crystal	space group	case	functional	remark	result	observed
tetragonal SnMg$_{2}$Se$_{4}$	I$\bar{4}$2m	-	DFT-PBEsol	-	volume 28 Å³ per atom	-
orthorhombic Ga$_{6}$PAs$_{5}$	C222	keeping the Al$_{6}$PAs$_{5}$ lattice	B1WC	-	computed smallest direct gap 1.384 eV	-
TaNi2	I4/mmm	-	MACE-MPA-0 (machine-learned potential)	-	volume 13 Å³ per atom	volume = 13.23 Å³/atom (diffraction)
hexagonal Cu$_{6}$MoTi$_{2}$	P6/mmm	-	DFT-PBEsol	-	formation energy 0.0 eV per atom	-
tetragonal ZnCd$_{2}$MgSe$_{4}$	P$\bar{4}$2m	-	revM11	-	computed band gap 6.4 eV	-
trigonal Ga$_{2}$PdRh$_{3}$	P$\bar{3}$m1	-	DFT-PBEsol	without LO-TO splitting	highest zone-center phonon frequency 255 cm⁻¹	-
orthorhombic Mn$_{2}$Fr$_{2}$Br$_{5}$Cl	Amm2	-	DFT-PBEsol	not the ground state	net magnetic moment 1.0 μB per atom	-
trigonal GaInO$_{2}$	P3m1	-	r2SCAN+D3(BJ)	-	computed smallest direct gap 0.435 eV	-
monoclinic TlKRb$_{2}$I$_{4}$	P2/m	-2.4% axial strain in the [100] direction	rev-vdW-DF2	-	volume 46 Å³ per atom	-
tetragonal In$_{2}$ZnSe$_{4}$	P$\bar{4}$2m	-	DFT (LDA)	-	volume 26 Å³ per atom	In2ZnSe4 (I-4): volume = 26.60 Å³/atom (diffraction)
trigonal Zr$_{3}$SSe$_{5}$	P3m1	+2% (0001) biaxial strain	GFN1-xTB (tight binding)	doubtful: it relaxed to a cell whose proportions differ from the given one's by over 8%; without LO-TO splitting	highest zone-center phonon frequency 239 cm⁻¹	-
rhombohedral ThLiNS	R$\bar{3}$m	-	optPBE-vdW	-	elastic constant C13 47.73 GPa; elastic constant C33 128.1 GPa; elastic constant C44 51.21 GPa; Poisson's ratio (Hill average) 0.266; longitudinal speed of sound in a polycrystal 4.816 km/s; transverse speed of sound in a polycrystal 2.718 km/s	-
HfZr2MoN4	I4/mmm	-	hybrid DFT (HSE06)	-	density of states within about 0.2 eV of the Fermi level 0.417 states/eV per atom	-
SrRu2O6	P-31m	-1.6% biaxial strain in the (10-10) plane	DFT (r2SCAN)	-	lowest optical phonon at the zone centre (negative if imaginary) 99.55 cm⁻¹	-
trigonal Ag$_{2}$MgTe$_{2}$	P$\bar{3}$m1	-	DFT (LDA)	doubtful	static dielectric constant 24	-
tetragonal BiIr₂Hf₂Sb	P-4m2, No. 115	-	optB88-vdW	-	formation energy -0.7 eV per atom	-